Simulation summary

With r2SCAN+D3(BJ), we obtain for WRe$_{2}$S$_{6}$ (space group P$\bar{6}$m2, hexagonal) a mean atomic volume of 18.8 Å^3/atom. Calculations on ordered Cd$_{0.5}$Hg$_{0.5}$Te$_{0.75}$S$_{0.25}$ (space group P1, triclinic) with PET-OMAD-S (machine-learned potential) yield a mean atomic volume of 31.8 Å^3/atom. With r2SCAN meta-GGA, we obtain for LaYAl$_{2}$O$_{6}$ (space group Imm2, orthorhombic) (at 9 GPa) a mean atomic volume of 10.1 Å^3/atom. With r2SCAN meta-GGA, we obtain for Ba$_{2}$CdUO$_{6}$ (space group Fm$\bar{3}$m, cubic) a mean atomic volume of 16.2 Å^3/atom. Calculations on zinc-blende BeS with optPBE-vdW yield a mean atomic volume of 14.7 Å^3/atom. With r2SCAN meta-GGA, we obtain for MnFeCo$_{2}$Ni$_{4}$ (space group Pmm2, orthorhombic) (-1.5% biaxial strain in the (001) plane) a mean atomic volume of 11.0 Å^3/atom. Calculations on ordered Si$_{0.5}$Ge$_{0.125}$Sn$_{0.375}$ (space group P3m1, trigonal) (-1.6% biaxial strain in the (0001) plane) with PET-MAD-S 1.6 (machine-learned potential) yield a mean atomic volume of 25.2 Å^3/atom. With rVV10, we obtain for CS2 (space group P42/mnm) a mean atomic volume of 25.8 Å^3/atom. With r2SCAN+rVV10, we obtain for BaLi$_{4}$Sb$_{2}$ (space group R$\bar{3}$m, rhombohedral) a mean atomic volume of 24.7 Å^3/atom. With r2SCAN meta-GGA, we obtain for USi$_{3}$ (space group Pm$\bar{3}$m, cubic) a mean atomic volume of 16.1 Å^3/atom. Measurements on it find a volume of 16.36 Å³/atom (diffraction). With HSE06+D3, we obtain for C$_{6}$H$_{14}$N$_{4}$O$_{4}$S$_{2}$ (space group P$\bar{1}$, triclinic) a mean atomic volume of 10.2 Å^3/atom. As measured, C6H14N4O4S2 (P-1) has a volume of 10.37 Å³/atom (100 K, diffraction). Calculations on Mg2AlSi2 (space group Immm) (+0.8% uniaxial strain along [010]) with HSE06 hybrid DFT yield a mean atomic volume of 18.1 Å^3/atom. Calculations on Ti2Pt3 (space group Cmcm) (+1.6% uniaxial strain along [001]) with DFT (PBEsol) yield a mean atomic volume of 15.4 Å^3/atom. Calculations on IrNiCu$_{2}$ (space group C2/m, monoclinic) (-1% biaxial strain in the (100) plane) with DFT (PBEsol) yield a mean atomic volume of 11.7 Å^3/atom. Calculations on Y3LuS4Te2 (space group P1) (Cm order) with PET-OMAD-S+D3(BJ) (machine-learned potential) yield a mean atomic volume of 27.5 Å^3/atom. With PBEsol+SOC, we obtain for Ba$_{3}$SiS$_{4}$O (space group R3m, rhombohedral) (at 1 GPa) a mean atomic volume of 26.4 Å^3/atom. Calculations on Cs$_{6}$AgAuO$_{2}$ (space group P$\bar{6}$m2, hexagonal) with DFT (PBEsol) yield a mean atomic volume of 37.2 Å^3/atom. With rev-vdW-DF2, we obtain for Nb2O5 (space group P-1) (at 12 GPa) a mean atomic volume of 10.6 Å^3/atom. Measurements on Nb2O5 (C2/c) at ambient pressure find a volume of 11.91 Å³/atom (diffraction). Calculations on Rh$_{6}$CuNiAl$_{4}$ (space group I4/mmm, tetragonal) (-1.2% biaxial strain in the (001) plane) with PET-OMat-S (machine-learned potential) yield a mean atomic volume of 13.2 Å^3/atom. With r2SCAN+D3(BJ), we obtain for C$_{8}$H$_{7}$BrO$_{2}$ (space group P$\bar{1}$, triclinic) a mean atomic volume of 10.4 Å^3/atom. Measurements on it find a volume of 10.70 Å³/atom (173 K, diffraction). Calculations on CdO (space group Fm$\bar{3}$m, cubic) with DFT-LDA yield a mean atomic volume of 12.4 Å^3/atom. Experimentally, it has a volume of 12.94 Å³/atom (diffraction). Calculations on TlSbF$_{6}$ (space group R$\bar{3}$m, rhombohedral) (started as R-3m) with PET-MAD-S 1.6 (machine-learned potential) yield a mean atomic volume of 16.8 Å^3/atom. With MS0, we obtain for 2H-AgAlO$_{2}$ (-1.2% biaxial strain in the (11-20) plane) a mean atomic volume of 10.8 Å^3/atom. Experimentally, unstrained AgAlO2 (P63/mmc) has a volume of 11.09 Å³/atom (diffraction). With PBEsol+D3, we obtain for N (space group C222$_{1}$, orthorhombic) (at 1.5 GPa) (remark: doubtful: it relaxed to a cell whose proportions differ from the given one's by over 8%) a mean atomic volume of 15.7 Å^3/atom.